Simulation summary

TiW$_{2}$Si$_{2}$C$_{5}$ (R3m, rhombohedral), germanium substituting for silicon (site 2 of 2), 1-in-8 replacement by HISS (remark: doubtful: the cells may differ in a second way, such as a distortion that only some of them made, so their differences needn't come from the stated change) => density of states within about 0.4 eV of the Fermi energy 0.239 states/eV per atom
Al$_{2}$Cu$_{4}$AgNi (R3m, rhombohedral) by r2SCAN+rVV10 => density of states within about 0.4 eV of the Fermi energy 0.284 states/eV per atom
GaCu$_{3}$Hf$_{2}$ (Fmmm, orthorhombic), silver substituting for copper (site 1 of 2), dopant: Ag, 16.7% by PBEsol => density of states within about 0.4 eV of the Fermi energy 0.614 states/eV per atom
Ga$_{2}$ZnCo$_{3}$ (P4/mmm, tetragonal) by r2SCAN => density of states within about 0.4 eV of the Fermi energy 0.445 states/eV per atom
V$_{2}$MgO$_{4}$ (P3m1, trigonal) by PBEsol => density of states within about 0.4 eV of the Fermi energy 0.578 states/eV per atom, spin polarization ratio near the Fermi energy 72.86 %, highest spin moment of any atom 1.627 μ_B [experimental value: V2MgO4 (tetragonally distorted spinel, I-4m2): ordered moment 0.47 μB (for V, neutron diffraction)]
NbMoCo8Al2 (P3m1) by r2SCAN+rVV10 => density of states within about 0.4 eV of the Fermi energy 0.945 states/eV per atom, spin polarization ratio near the Fermi energy -39.34 %, highest spin moment of any atom 1.854 μ_B
G-phase Al$_{16}$Co$_{7}$Ti$_{6}$ by BLYP => density of states within about 0.4 eV of the Fermi energy 0.758 states/eV per atom
Pd$_{9}$Mn$_{2}$Zr (P4/mmm, tetragonal), neutral palladium vacancy (site 3 of 4), supercell size: 24 atoms by PBEsol => density of states within about 0.4 eV of the Fermi energy 0.719 states/eV per atom, spin polarization ratio near the Fermi energy 10.15 %, total magnetic moment per cell 16.61 μ_B, highest spin moment of any atom 3.951 μ_B
Al$_{4}$Ag$_{3}$AuSr$_{2}$ (P$\bar{4}$m2, tetragonal), neutral aluminum vacancy (site 1 of 3), supercell size: 30 atoms by PBEsol => density of states within about 0.4 eV of the Fermi energy 0.505 states/eV per atom
calcium ruthenium trioxide (P6$_{3}$22, hexagonal) by r2SCAN => density of states within about 0.4 eV of the Fermi energy 0.570 states/eV per atom
AlCu$_{3}$Te$_{4}$ (I$\bar{4}$2m, tetragonal) by LDA => density of states within about 0.4 eV of the Fermi energy 0.554 states/eV per atom
Hf2Mn3Ga (P63/mmc), Al substituting for Ga, 1 in 6 by mBEEF => density of states within about 0.4 eV of the Fermi energy 0.847 states/eV per atom
ZnHf$_{4}$N$_{2}$S (P$\bar{6}$m2, hexagonal), neutral native nitrogen interstitial, supercell size: 32 atoms by LDA => density of states within about 0.4 eV of the Fermi energy 0.311 states/eV per atom
Zr$_{6}$C$_{3}$N$_{2}$ (C2/m, monoclinic) by LDA => density of states within about 0.4 eV of the Fermi energy 0.317 states/eV per atom
Ni$_{3}$Ti$_{2}$Si$_{4}$ (P$\bar{3}$m1, trigonal), zirconium substituting for titanium, 1-in-8 replacement by PBEsol => density of states within about 0.4 eV of the Fermi energy 0.435 states/eV per atom
NbRuSr$_{2}$O$_{6}$ (Fm$\bar{3}$m, cubic) by rSCAN => density of states within about 0.4 eV of the Fermi energy 0.276 states/eV per atom, spin polarization ratio near the Fermi energy -79.85 %, highest spin moment of any atom 0.804 μ_B